First-principles data

According to hybrid DFT (HSE06), SrGa₂Te₄ (#97) has a calculated VBM–CBM gap of 0.91 eV. Measurements on SrGa2Te4 (I4/mcm) find a band gap of 0.93 eV (powder, 295 K, diffuse reflectance). At the DFT (r2SCAN) level, Sr3VN3 (Cmcm) shows a stiffness coefficient c44 of 44.1 GPa, a stiffness coefficient c55 of 38.2 GPa and a stiffness coefficient c66 of 34.8 GPa. At the r²SCAN+U+rVV10 level, Cs₄VCl₆ (#128) shows a convex hull distance ΔE_hull of 64 meV per atom and a theoretical density of 3.41 g/cm³. According to DFT (r2SCAN), SnB₅O₇F₃ (#36) has a stiffness coefficient c44 of 9.5 GPa, a stiffness coefficient c55 of 83.5 GPa and a stiffness coefficient c66 of 7.7 GPa. At the DFT (r2SCAN) level, Nb₄Mn₂In₅ (#10) (remark: metallic, and in good metals electrons carry most of the heat) shows a bulk modulus divided by modulus of rigidity of 1.73, a longitudinal sound velocity of 4.73 km s⁻¹, a speed of sound (transverse waves) of 2.70 km s⁻¹, a mean acoustic wave velocity of 3.00 km s⁻¹, a Debye temperature θ_D of 336 K and a minimum phonon thermal conductivity of 0.80 W/m·K. According to DFT (r2SCAN), Y5Pd4Ag (P4/mmm) has a mean imaginary part of the interband dielectric function from 800 to 2500 nm of 10. According to DFT (r2SCAN), Ti2GaB2 (Cmmm) has a color coordinate L* of 74, a CIE a* of 2, a CIE b* of 1 and a chroma (C*_ab) of 2. According to DFT (r2SCAN), Nd₃Ni₆Si₂ (#229) has an electric field gradient V_zz at Ni of 1.35 ×10²¹ V/m², a nickel electric field gradient (EFG) asymmetry parameter of 0.35, a magnitude of the Ni quadrupole coupling constant of 5.29 MHz, a highest-frequency Ni NQR line of 2.69 MHz, an electric field gradient V_zz at Si of -1.73 ×10²¹ V/m² and a silicon electric field gradient (EFG) asymmetry parameter of 0.00. At the DFT (r2SCAN) level, Pd₃Au₂Sb₂ (#12) shows a ρλ along the worst axis of 36.8 ×10⁻¹⁶ Ω m². At the DFT (r2SCAN) level, TaWSi (#62) shows a G of 113 GPa, a Young's modulus of 294 GPa, a negative ratio of transverse to axial strain of 0.31, a theoretical density of 14.1 g/cm³, a bulk modulus (K) of 252 GPa and a universal anisotropy of 0.88. At the DFT (r2SCAN) level, AgAu₂Zn₄ (#11) shows a color coordinate L* of 91, a CIE a* of -1, a CIE b* of 0.00 and a chroma (C*_ab) of 2. At the DFT (r2SCAN) level, Fe₃Ni₆Ir (#11) shows a calculated band gap in the presence of spin-orbit coupling of 0.00 eV. According to r²SCAN+U, Li₄CuTeO₆ (#5) has a convex hull distance ΔE_hull of 0.0 meV per atom, a theoretical density of 4.69 g/cm³ and a spin-orbit-corrected formation energy per atom of -1.782 eV atom⁻¹. According to DFT (r2SCAN), FePd₄Zn (#123) has a d ln μ/d ln V of the magnetic moment μ of 0.18 and a bulk modulus (K) of 168 GPa. According to r²SCAN+U+rVV10, Mn₂VO₉ (#4) has a b-axis electron effective mass of 4.3 mₑ, a m_e* along [101] of 6.0 mₑ and an effective mass of electrons at an angle of 21° to [101̄] of 20 mₑ. According to DFT (r2SCAN), Sc₃AgAl₃Si₂ (#189) has an average Bader volume per Sc atom of 11.7 Å³, an average Bader volume per Ag atom of 29.0 Å³, an average Bader volume per Al atom of 11.4 Å³ and an average Bader volume per Si atom of 29.5 Å³. According to DFT (r2SCAN), Pd12SnBi3 (P4/mmm) has a Fermi-level DOS projected onto Pd 4d orbitals (per eV per Pd atom) of 0.51, a Fermi-level DOS projected onto Sn 5s orbitals (per eV per Sn atom) of 0.045, a Fermi-level DOS projected onto Sn 5p orbitals (per eV per Sn atom) of 0.37, a Fermi-level DOS projected onto Bi 6s orbitals (per eV per Bi atom) of 0.052 and a Fermi-level DOS projected onto Bi 6p orbitals (per eV per Bi atom) of 1.01. At the r²SCAN + spin-orbit coupling level, Zn₂GaPN₄ (#82) shows a spin splitting of the valence band of 12 meV and a spin-orbit-induced spin splitting in the conduction band of 0.00 meV. According to r²SCAN + spin-orbit coupling, LaScS₃ (#62) has a spin splitting of the valence band of 0.00 meV, a valence-band spin-splitting strength α_v of 0.00 eV Å, a spin-orbit-induced spin splitting in the conduction band of 0.00 meV and a spin-splitting coefficient α for conduction electrons of 0.00 eV Å. At the DFT (r2SCAN) level, CaIn₃Sn₂ (#65) shows a width of the photon-energy range with hyperbolic dispersion of 0.00 eV and a mean imaginary part of the interband dielectric function from 800 to 2500 nm of 89. At the DFT (r2SCAN) level, TaMo₅ (#123) shows a Fermi-level density of states of 0.50 per eV per atom. According to DFT (r2SCAN), Zr₂Zn₃Al (#25) has an electric field gradient V_zz at Al of 2.25 ×10²¹ V/m², an aluminum electric field gradient (EFG) asymmetry parameter of 0.11, a magnitude of the Al quadrupole coupling constant of 7.98 MHz and a highest-frequency Al NQR line of 2.39 MHz. According to r²SCAN+rVV10, Ag₂MnSbSe₄ (#31) has a stiffness coefficient c11 of 59.2 GPa, a stiffness coefficient c12 of 46.9 GPa, a stiffness coefficient c13 of 42.7 GPa, a stiffness coefficient c22 of 50.5 GPa, a stiffness coefficient c23 of 32.7 GPa and a stiffness coefficient c33 of 57.6 GPa. At the DFT (r2SCAN) level, EuGeRuO₆ (#149) shows an electron effective mass along the c axis of 22 mₑ. According to DFT (r2SCAN), EuCu₄Al₈ (#139) has a ΔE_f of -0.32 eV atom⁻¹. According to r²SCAN+U+rVV10, GaCrF₃ (#2) has an effective mass of electrons at an angle of 3° to [110] of 0.20 mₑ, an effective mass of electrons at an angle of 5° to [011] of 6.0 mₑ and an effective mass of electrons at an angle of 20° to [11̄1] of 13 mₑ. At the r²SCAN+U level, RbCr(C₂O₄)₂·2H₂O (#12) shows a bulk modulus divided by modulus of rigidity of 1.90, a longitudinal sound velocity of 3.92 km s⁻¹, a speed of sound (transverse waves) of 2.18 km s⁻¹, a mean acoustic wave velocity of 2.42 km s⁻¹, a Debye temperature θ_D of 313 K and a minimum phonon thermal conductivity of 0.87 W/m·K. At the r²SCAN+U+rVV10 level, MnPdCl₆ (#162) shows a Mn 3d electron count per atom (filled states) of 5.2, a manganese 3d band centre (filled states only, valence band top at zero) of -2.65 eV, a Pd 4d electron count per atom (filled states) of 8.3, a palladium 4d band centre (filled states only, valence band top at zero) of -4.19 eV, a Cl 3p electron count per atom (filled states) of 5.4 and a chlorine 3p band centre (filled states only, valence band top at zero) of -2.34 eV. According to DFT (r2SCAN), Sr3MoN4 (Pmn21) has an electron effective mass m_n* (density of states) of 2.2 mₑ, an effective density of states for electrons at T = 300 K of 8.3e+19 cm^-3, a CB1–CB2 separation of 0.09 eV, an effective mass (holes) of 2.8 mₑ, a valence band DOS mass of 2.7 mₑ and a valence band effective density of states N_v at 300 K of 1.1e+20 cm^-3. At the DFT (r2SCAN) level, ZrPdPtZn (#216) shows an absorptive part of the interband relative permittivity at 3 eV of 11 and an absorptive part of the interband relative permittivity at 5 eV of 13. At the r²SCAN+U level, Cr(PO4)F (P-1) shows a width of the fully spin-polarized energy window below the VBM of 0.48 eV and a spin splitting between the conduction band edges of 2.12 eV. According to DFT (r2SCAN), BaY₂ZnS₅ (#140) has an energy separation between the two highest valence bands of 0.58 eV.